First-principles data

compound  space group  functional  volume [Å³/atom]  expt.
LaKO2  P63/mmc  DFT-PBEsol  22  LaKO2 (R-3m): volume = 18.49 Å³/atom (diffraction)
Pb2SeTe  P3m1  PBEsol+U  39  -